DFT results

According to PBE, C15 ScIr2 [Fd-3m] has a shear modulus G of 101 GPa and a Young's modulus (Y) of 263 GPa.

According to an optimally tuned hybrid with spin-orbit coupling, Cs2MgSiTe4 [I-42m] has a calculated bandgap of 2.6 eV.

At the HSE06 level, Cs7(TeO3)2I3 [P-3] shows a calculated bandgap of 4.9 eV.

At the r2SCAN level, SrLu2GeO6 [P21] shows a magnetic moment of 0.0 Bohr magnetons per atom.

According to r2SCAN, TiFe3Co4 [Im-3m] has a highest magnetic moment on any atom of 3.08 μ_B, a saturation magnetization of 1.81 T, an absolute DOS spin polarization at E_F of 63 % and a magnetic energy difference ΔE = E_other − E_FM (lowest-energy other order) of 162 meV per magnetic atom.

At the r2SCAN+rVV10 level, Bi2O3 [Iba2] shows a bulk elastic modulus of 38 GPa. Measurements on Bi2O3 (alpha, monoclinic, P21/c) find a bulk modulus of 85.4 GPa (powder, 300 K, high-pressure synchrotron XRD).

At the HSE06 level, PbMn2O3(CO3) [R3] shows a HSE06 band gap of 1.75 eV.

According to r2SCAN, Si3O4F4 [I-42d] has a r2SCAN electronic dielectric constant of 1.82.